Simulation summary

When CoO2Se2Sr2Zn (P3m1, #156) is calculated with MACE-MPA-0 (machine-learned potential) (remark: without LO-TO splitting), the top zone-centre optical mode is 545 cm⁻¹. Measurements on unstrained Mg2FeH6 (Fm-3m) find a highest zone-centre phonon of 1873 cm⁻¹ (Raman and inelastic neutron scattering). When Mg2FeH6 (Fm-3m) (+2.25% shear strain between [110] and [001]) is calculated with r²SCAN (remark: without LO-TO splitting), the top zone-centre optical mode is 1983 cm⁻¹. When CuNi7PtRu3 (Pmmm, #47) is calculated with PBEsol (remark: without LO-TO splitting), the top zone-centre optical mode is 263 cm⁻¹. When Cu5NiPt2 (Pmmm, #47) is calculated with PET-OMat-S (machine-learned potential) (remark: without LO-TO splitting), the top zone-centre optical mode is 254 cm⁻¹. When Hf5O3Zr (R3, #146) is calculated with PBEsol (remark: without LO-TO splitting), the top zone-centre optical mode is 418 cm⁻¹. When AuCu4Y (F-43m, #216) is calculated with PBEsol (remark: without LO-TO splitting), the top zone-centre optical mode is 292 cm⁻¹. When CoNi2Ge4 (C2/m) is calculated with MACE-MPA-0 (machine-learned potential) (remark: without LO-TO splitting), the top zone-centre optical mode is 245 cm⁻¹. When Ge3Se3SnTe (Amm2, #38) is calculated with LDA (remark: without LO-TO splitting), the top zone-centre optical mode is 187 cm⁻¹. When Al6O (R-3m, #166) is calculated with PBEsol (remark: without LO-TO splitting), the top zone-centre optical mode is 666 cm⁻¹. We ran MACE-MPA-0+D3(BJ) (machine-learned potential) on CaSc2O4 (calcium scandate) (Fd-3m, #227) (remark: without LO-TO splitting) and found that its top zone-centre optical mode is 607 cm⁻¹. We ran rVV10 on C5H4I2OS2 (C2/c, #15) (remark: without LO-TO splitting) and found that its top zone-centre optical mode is 3105 cm⁻¹. We ran GFN1-xTB (tight binding) on Al3As5Ga2 (Cm, #8) (remark: without LO-TO splitting) and found that its top zone-centre optical mode is 343 cm⁻¹.